First-principles data

RbC8 (Fddd) was studied in rev-vdW-DF2, where its longitudinal velocity of sound equals 8.78 km s⁻¹, its speed of sound (shear) equals 5.28 km s⁻¹ and its T_Debye equals 343 K. Experiment gives RbC8 (Fddd) a Debye temperature of 361.9 K (calorimetric, low-temperature calorimetry). ZrSiS (P4/nmm) was studied in r2SCAN meta-GGA, where its longitudinal velocity of sound equals 7.26 km s⁻¹, its speed of sound (shear) equals 4.38 km s⁻¹ and its T_Debye equals 557 K. Within rev-vdW-DF2, A15 V3Ir (Pm-3n, No. 223) is found to have a longitudinal velocity of sound of 6.23 km s⁻¹, a speed of sound (shear) of 3.42 km s⁻¹ and a T_Debye of 475 K. Measurements on it find a Debye temperature of 460 K (A15). Within revPBE, Ti2CS (P63/mmc) is found to have a longitudinal velocity of sound of 8.65 km s⁻¹, a speed of sound (shear) of 5.30 km s⁻¹ and a T_Debye of 745 K. In the lab, it shows a longitudinal speed of sound of 8.2 km/s (hexagonal 211 MAX phase, ceramic, 300 K, ultrasonic echo-pulse), a transverse speed of sound of 5248 m/s, or 5.248 km/s (polycrystal) and a Debye temperature of 765 K (hexagonal 211 MAX phase, ceramic, calorimetric, specific heat). Within rev-vdW-DF2, zinc blende InSb (F-43m, No. 216) is found to have a longitudinal velocity of sound of 3.42 km s⁻¹, a speed of sound (shear) of 1.87 km s⁻¹ and a T_Debye of 187 K. Experimentally, it has a longitudinal speed of sound of 3.4 km/s, a transverse speed of sound of 1.91 km/s (293 K) and a Debye temperature of 202 K. 1T-NiTe2 was studied in DFT (PBE), where its longitudinal velocity of sound equals 3.19 km s⁻¹, its speed of sound (shear) equals 1.70 km s⁻¹ and its T_Debye equals 189 K. GdRh2Si2 (I4/mmm) was studied in r²SCAN+D3, where its longitudinal velocity of sound equals 5.99 km s⁻¹, its speed of sound (shear) equals 3.48 km s⁻¹ and its T_Debye equals 453 K. Within SCAN, MgO (Fm-3m, No. 225) is found to have a longitudinal velocity of sound of 9.94 km s⁻¹, a speed of sound (shear) of 6.18 km s⁻¹ and a T_Debye of 967 K. Measurements on it find a longitudinal speed of sound of 9.71 km/s (Voigt-Reuss-Hill average of measured elastic constants), a transverse speed of sound of 5.76 km/s (293 K) and a Debye temperature of 942 K (periclase, 298 K, from elastic constants, from room-temperature elastic data). spinel CdCr2Se4 (Fd-3m) was studied in r2SCAN meta-GGA, where its longitudinal velocity of sound equals 4.44 km s⁻¹, its speed of sound (shear) equals 2.24 km s⁻¹ and its T_Debye equals 262 K. Experiment gives CdCr2Se4 (Fd-3m) a Debye temperature of 237 K (polycrystal, calorimetric, low-temperature heat capacity). NiTa2O6 (P42/mnm, No. 136) was studied in PBE+D3, where its longitudinal velocity of sound equals 6.09 km s⁻¹, its speed of sound (shear) equals 3.20 km s⁻¹ and its T_Debye equals 463 K. Within revPBE+D3, YbIn3 (Pm-3m) is found to have a longitudinal velocity of sound of 3.33 km s⁻¹, a speed of sound (shear) of 1.99 km s⁻¹ and a T_Debye of 228 K. berthierite (FeSb2S4) (Pnma, No. 62) was studied in DFT (PBEsol), where its longitudinal velocity of sound equals 4.45 km s⁻¹, its speed of sound (shear) equals 2.48 km s⁻¹ and its T_Debye equals 306 K. Measurements on it find a Debye temperature of 247 K (orthorhombic berthierite, ceramic, calorimetric, heat capacity below 6 K).